{"formula": "Rb2LaNb2O7Cl", "sg": "P4/mmm", "xc": "r2SCAN", "ratio of bulk modulus to shear modulus": 1.95, "speed of sound (longitudinal) [km s⁻¹]": 4.69, "S-wave velocity VS [km s⁻¹]": 2.59, "Debye-averaged speed of sound [km s⁻¹]": 2.88, "θD [K]": 331, "minimum lattice thermal conductivity [W m-1 K-1]": 0.81}
{"formula": "C26H10F2N4S2", "sg": "P-1", "xc": "r2SCAN+rVV10", "rate of change of the band gap with pressure [meV/GPa]": -2.3, "calculated volumetric deformation potential of the energy gap [eV]": 0.03, "calculated derivative of the smallest direct gap with respect to ln V [eV]": -0.09, "hydrostatic bulk modulus [GPa]": 13.8}
{"formula": "GaVI4", "sg": "P2/m", "xc": "r2SCAN+U+rVV10", "magnitude of the Ga spin magnetic moment with spin-orbit coupling [Bohr magnetons]": 0.22, "magnitude of the V spin magnetic moment with spin-orbit coupling [Bohr magnetons]": 2.60}
{"formula": "Ca4BiSbS", "sg": "I4mm", "xc": "r2SCAN+rVV10", "CBM effective mass [m_e]": 0.37}
{"formula": "Sr2VO4", "sg": "Pna21", "xc": "r2SCAN+U shifted to the HSE06 gap", "a-axis refractive index at 589 nm": 1.95, "refractive index at 589 nm for light polarized along b": 1.95, "real part of the refractive index for E ∥ c at 589 nm": 1.94}
{"formula": "yttrium monotelluride", "sg": "P-6m2", "xc": "r2SCAN+rVV10", "volume [Å³ per atom]": 29, "measured": "YTe (Fm-3m): volume 28.30 Å³/atom (diffraction)"}
{"formula": "Sc2NiPtGa4", "sg": "Amm2", "xc": "r2SCAN", "DOS(EF) (with SOC) [per eV per atom]": 0.36}
{"formula": "Sc4SnTe3", "sg": "I4/mmm", "xc": "r2SCAN+rVV10", "Sc-3d N(EF) per eV per Sc atom": 0.86, "Sn-5s N(EF) per eV per Sn atom": 0.003, "Sn-5p N(EF) per eV per Sn atom": 0.11, "Te-5s N(EF) per eV per Te atom": 0.004, "Te-5p N(EF) per eV per Te atom": 0.058}
{"formula": "C20H22N2NiO10S2", "sg": "P-1", "xc": "r2SCAN+rVV10", "Vzz at the N nucleus [×10²¹ V/m²]": -6.71, "quadrupole asymmetry parameter for nitrogen": 0.18, "modulus of the nitrogen nuclear quadrupole coupling e²Qq/h [MHz]": 3.32, "frequency of the uppermost N NQR line [MHz]": 2.64, "Vzz at the Ni nucleus [×10²¹ V/m²]": -6.97, "quadrupole asymmetry parameter for nickel": 0.54}
{"formula": "BaPtGeO6", "sg": "P312", "xc": "r2SCAN", "mean atomic spin moment of platinum including its induced spin density [Bohr magnetons]": 2}
{"formula": "C8H17N5O5Zn", "sg": "C2", "xc": "r2SCAN+rVV10", "m*_DOS (electrons) [m_e]": 13, "effective density of states at the conduction band edge at 300 K [per cm³]": 1.1e+21, "spacing of the two lowest CBs [eV]": 0.03, "mh* [m_e]": 6.7, "valence-band density-of-states effective mass [m_e]": 7.3, "effective density of states for holes at T = 300 K [per cm³]": 5e+20}
{"formula": "TaSbF10", "sg": "P-1", "xc": "r2SCAN+rVV10", "second-order elastic constant C24 [GPa]": 0.2, "second-order elastic constant C25 [GPa]": -1.4, "second-order elastic constant C26 [GPa]": -0.9, "second-order elastic constant C34 [GPa]": 1.8, "second-order elastic constant C35 [GPa]": -0.3, "second-order elastic constant C36 [GPa]": 0.4}
{"formula": "RbGeSbS4", "sg": "P21/c", "xc": "r2SCAN+rVV10", "mean energy of the filled antimony 5s states measured from the valence band edge [eV]": -7.75, "occupation n_5p per Sb atom": 2.3, "occupation n_3p per S atom": 4.7, "mean energy of the filled sulfur 3p states measured from the valence band edge [eV]": -2.14}
{"formula": "Na2Li2TiS4", "sg": "I-42m", "xc": "r2SCAN", "electron mass m* in the basal (ab) plane [m_e]": 1.9, "effective electron mass in the c direction [m_e]": 19}
{"formula": "Sr3CaPtO6", "sg": "R-3c", "xc": "r2SCAN", "ratio of bulk modulus to shear modulus": 1.79, "speed of sound (longitudinal) [km s⁻¹]": 5.60, "S-wave velocity VS [km s⁻¹]": 3.17, "Debye-averaged speed of sound [km s⁻¹]": 3.52, "θD [K]": 432, "minimum lattice thermal conductivity [W m-1 K-1]": 1.1}
{"formula": "Sr4AlSb4", "sg": "P42/nmc", "xc": "r2SCAN+rVV10", "formation energy [eV per atom]": -1.0}